Calculated properties

cubic perovskite PbSnO3 by AM05+SOC -> calculated minimum vertical band gap 2.451 eV [measured: PbSnO3 (Fd-3m): band gap = 2.8 eV (powder, UV-vis diffuse reflectance)]
Cs2AgYCl6 (space group Fm-3m, no. 225), +2% biaxial strain parallel to (001) by HSE06@PBE -> calculated minimum vertical band gap 5.854 eV
SnO2 (space group Fd-3m, no. 227) by r2SCANh -> calculated minimum vertical band gap 3.397 eV [measured: SnO2 (P42/mnm): band gap = 3.7 eV (n-type)]
CaAl2ZrO6 (space group R32) by SCAN -> calculated minimum vertical band gap 4.246 eV
Ga3Al2P2Sb3 (space group R3m) by rSCAN -> calculated minimum vertical band gap 0.325 eV
ordered Ga0.5Al0.5N (space group R3m, no. 160) by DFT (PBE) -> calculated minimum vertical band gap 2.506 eV
LiBF4 (space group P-43m) by GW (G0W0@PBE) -> calculated minimum vertical band gap 13.79 eV
CaFCl (space group P4/nmm, no. 129), (001)-plane biaxial strain: +1.5%, cell clamped out of plane by PBEsol0 -> calculated minimum vertical band gap 7.870 eV